DFT results

Compound & Space group & Case & Functional & Remark & Result & measured \\
\hline
InPS$_2$Te$_2$ & C2 & under biaxial strain of -2% in the (001) plane & PBE+D3(BJ) & - & m$_e$* 0.39 m_e & - \\
Ge2SSe & R-3m & - & PET-OMat-S (machine-learned potential) & - & C44 50.76 GPa; ν (Hill average) 0.254; longitudinal acoustic velocity (polycrystalline average) 4.549 km s⁻¹; polycrystalline transverse sound velocity 2.614 km s⁻¹; θ$_D$^el 311.1 K & - \\
SnSiC2 & P-4m2 & - & DFT (LDA) & - & E$_{form}$ 0.3 eV per atom & - \\
TaPt$_7$Si$_8$ & Pm & - & MACE-MPA-0 (machine-learned potential) & - & V/N 15 Å³ per atom & - \\
C$_3$Si$_2$ & R3m & under biaxial strain of -2% in the (11-20) plane & DFT-PBEsol & - & strain-induced change in total energy 14.28 meV per atom; mean in-plane stress σ$_∥$ (positive = tensile) -11.95 GPa & - \\
Ge2Bi2Te5 & Cm & +2% biaxial strain in the (010) plane, other dimensions held & DFT-PBEsol & - & theoretical min. direct gap 0.414 eV & - \\
Zr4CAs4 & I4/mmm & - & PET-OMat-S (machine-learned potential) & - & V/N 27 Å³ per atom & - \\
chalcopyrite CuGaSe$_2$ & I-42d & - & DFT (LDA) & - & E$_{form}$ -0.5 eV per atom & formation enthalpy = -0.8203 eV/atom \\
CoFe$_2$Ni & P4/mmm & same cell size and shape as CoPd$_2$Ni & DFT-PBE & - & ⟨d$_{NN}$⟩ 2.637 angstrom; Fe-site bond length averaged over the 12 nearest neighbours 2.659 angstrom & - \\
PbZrO3 & P4mm & +2% biaxial strain in the (001) plane & PET-MAD-S 1.6 (machine-learned potential) & - & lowest ω$_{opt}$(Γ) (< 0 if imaginary) -76.55 1/cm & - \\
Ta3MoO6 & R3 & - & PET-OMat-S (machine-learned potential) & without LO-TO splitting & maximum zone-center phonon frequency (no LO-TO splitting) 592 1/cm & - \\
ZnGeN$_2$ & Ima2 & - & DFT-PBEsol & - & V/N 13 Å³ per atom & ZnGeN2 (Pna21): volume = 11.40 Å³/atom (diffraction) \\
BaVF$_7$ & P2$_1$/m & - & DFT-r2SCAN & - & largest local magnetic moment (spin contribution) 0.000 Bohr magnetons & - \\
Sc$_4$AlN$_5$ & Immm & - & r2SCAN+rVV10 & - & E$_{form}$ -2.0 eV per atom & - \\
La2TiInO6 & R-3 & - & DFT (LDA) & - & largest local magnetic moment (spin contribution) 0.585 Bohr magnetons & - \\
In2Si2O7 & C2/m & on the lattice of In2Ge2O7 & HSE06@PBE & - & theoretical min. direct gap 3.950 eV & - \\
tetragonal PbTiO3 & P4mm & -0.8% uniaxial strain along [001] & revPBE & - & theoretical min. direct gap 2.917 eV & - \\
FeAl & Pm-3m & +1.6% biaxial strain in the (001) plane & DFT-PBEsol & - & N(E) within ~0.2 eV of E$_F$ 1.134 states/eV per atom; average Fermi velocity 2.981 10⁵ m/s; spin polarisation of the electronic states near the Fermi level -75.77 %; largest local magnetic moment (spin contribution) 0.765 Bohr magnetons & unstrained FeAl (Pm-3m): ordered moment = 0 μB (for Fe) \\
AsSbS$_3$ & - & two-dimensional (2D) nanosheet & DFT-PBE & doubtful & CBM depth below vacuum 5.2 eV & - \\
Ge$_2$N$_2$O & Cmc2$_1$ & uniaxially strained by +2.4% along [001], zero transverse strain & DFT-PBE & - & ⟨d$_{NN}$⟩ 1.812 angstrom; shortest center-to-vertex distance in the Ge coordination polyhedron 1.782 angstrom; maximum distance from Ge to its first-shell neighbors 1.858 angstrom & - \\
murdochite-type Ni$_6$MnO$_8$ & Fm-3m & -1% strain applied along the [110] axis & DFT-PBE & not the ground state & net magnetization 0.9 μB per atom & - \\
CsLiI$_2$ & P-3m1 & - & DFT-PBEsol & doubtful & m$_h$* (harmonic average over directions) 0.800 m_e & - \\
Ge$_3$Si & C2/m & under biaxial strain of -2% in the (001) plane & DFT-PBEsol & - & lattice parameter a 14.46 angstrom; cell parameter along the b axis 3.880 angstrom; unit cell dimension c 6.882 angstrom; calculated density 4.736 g/cm³; ⟨d$_{NN}$⟩ 2.397 angstrom; shortest center-to-vertex distance in the Si coordination polyhedron 2.357 angstrom & - \\
4H-ZnS & P6$_3$mc & under biaxial strain of +0.8% in the (10-10) plane & Stillinger-Weber (force field) & - & V/N 20 Å³ per atom & unstrained ZnS (4-layer polytype, P63mc): volume = 19.81 Å³/atom (diffraction) \\
MgCd$_2$ZnSe$_4$ & I-4 & - & DFT-PBE & - & V/N 27 Å³ per atom & - \\
ZrGeO$_4$ & I-4m2 & under biaxial strain of +3% in the (110) plane & MACE-MPA-0+D3(BJ) (machine-learned potential) & - & strain-induced change in total energy 14.82 meV per atom; mean in-plane stress σ$_∥$ (positive = tensile) 6.021 GPa & - \\
MgO & Fm-3m & at 1.5 GPa & DFT-r2SCAN & - & V/N 9 Å³ per atom & MgO (Fm-3m) at ambient pressure: volume = 9.33 Å³/atom (298 K, diffraction) \\
C15 CaAl$_2$ & Fd-3m & under an applied pressure of 0.5 GPa & CHGNet 0.3.0 (machine-learned potential) & without LO-TO splitting & maximum zone-center phonon frequency (no LO-TO splitting) 300 1/cm & - \\
ScInAl$_2$O$_6$ & R3 & - & DFT-PBE & - & V/N 10 Å³ per atom & - \\
PtAu & R-3m & - & DFT-PBEsol & - & N(E) within ~0.2 eV of E$_F$ 0.606 states/eV per atom; average Fermi velocity 6.312 10⁵ m/s; polycrystalline shear modulus in the Voigt-Reuss-Hill approximation 53.54 GPa; Hill Young's modulus E$_H$ 149.1 GPa; C11 337.1 GPa; C12 183.1 GPa & - \\
PdCd3 & Pm-3m & - & PW91 & - & theoretical E$_{gap}$ 0.0 eV & - \\
CsCl-type RbCl & - & under biaxial strain of +1.2% in the (110) plane & DFT-PBEsol & - & theoretical E$_{gap}$ 4.9 eV & unstrained RbCl (NaCl type, Fm-3m): band gap = 8.2 eV \\